Simulation summary

SrCsH₂F (No. 123), external pressure of 1.5 GPa by HSE => volume 21.5 Å³/atom
NbLi₃O₄ (No. 139), under biaxial strain of -1.5% in the (110) plane by HSE => theoretical energy band gap 2.61 eV
PdV (No. 51) by PET-OMAD-S (machine-learned potential) => bulk modulus K 212 GPa
InMg₃Ba₂ (No. 166), lattice parameters set to Ba₂Mg₃Al values by SevenNet-0 (machine-learned potential) => lowest zone-center optical phonon frequency (negative if imaginary) 48.84 cm⁻¹
TiC (No. 191) by HSE => near-Fermi-level density of states (DOS, window half-width ≈ 0.2 eV) 0.294 states/eV per atom
NiIrW₆ (No. 200) by HSE => volume 15.0 Å³/atom
Ag3In2GaO6 (C2/m) by SevenNet-l3i5 (machine-learned potential) => ΔH_f -1.10 eV atom⁻¹
SrO₂ (No. 71) by GGA-PBEsol => lowest zone-center optical phonon frequency (negative if imaginary) 183.7 cm⁻¹
SrBa₂TeS₂ (No. 8) by HSE => average bond length from S to its 6 closest atoms 3.211 Å, average bond length from Te to its 6 closest atoms 3.358 Å
AgLaOS (No. 129) by GW (G₀W₀@HSE06) => theoretical energy band gap 2.56 eV
alpha-GeSe, uniaxial strain ∥ [010]: -1% by rVV10 => volume 25.0 Å³/atom [lab value: unstrained GeSe (Pnma): volume = 22.57 Å³/atom (diffraction)]
hexagonal Mg₃BN₃, uniaxial strain ∥ [1-100]: +3% by BLYP => theoretical minimum direct energy gap 1.321 eV
ZnO2 (Pa-3), -4.5% biaxial strain in the (001) plane by AM05 => theoretical minimum direct energy gap 2.310 eV
Cd₃BeTeS₃ (No. 160), lattice parameters set to BeHg₃TeS₃ values by r²SCAN => theoretical energy band gap 1.49 eV
CdZnHgMgTe₄ (No. 8), under biaxial strain of -2% in the (010) plane by DD-PBE0 => theoretical minimum direct energy gap 1.298 eV
cubic SnNb₃, uniaxial strain ∥ [001]: +1.6% by r2SCAN+D3(BJ)-ATM => volume 18.5 Å³/atom [lab value: unstrained SnNb3 (Pm-3n): volume = 18.49 Å³/atom (diffraction)]
KCsGeCl₆ (No. 216) by r2SCAN+rVV10 => volume 27.1 Å³/atom
Cu3Ni3Sn2 (Fmmm), +3% biaxial strain in the (100) plane, other dimensions held by PET-OMat-S (machine-learned potential) => lowest zone-center optical phonon frequency (negative if imaginary) 41.54 cm⁻¹
anti-CdI2-type Ta₂C, [11-20], [1-100] shear strain component = +3.6% by r²SCAN => near-Fermi-level density of states (DOS, window half-width ≈ 0.2 eV) 0.229 states/eV per atom, energy relative to the unstrained structure 9.231 meV atom⁻¹, shearing stress 5.904 GPa
MoF₃ (No. 12) by r²SCAN (remark: doubtful: it includes the strain energy of another functional's geometry) => ΔH_f -2.45 eV atom⁻¹
Sr3CoO6 (C2/m) by SevenNet-0 (machine-learned potential) => lowest zone-center optical phonon frequency (negative if imaginary) 45.93 cm⁻¹
CrBa₂SbSO₅ (No. 107) by SevenNet-0 (machine-learned potential) => lowest zone-center optical phonon frequency (negative if imaginary) 43.15 cm⁻¹
MgMoN2 (P63/mmc), +2% uniaxial strain along [0001] by GGA-PBEsol => volume 9.7 Å³/atom [lab value: unstrained MgMoN2 (P63/mmc): volume = 9.68 Å³/atom (298 K, diffraction)]
Pb₅S₄Se (No. 12) by LDA => ΔH_f -0.59 eV atom⁻¹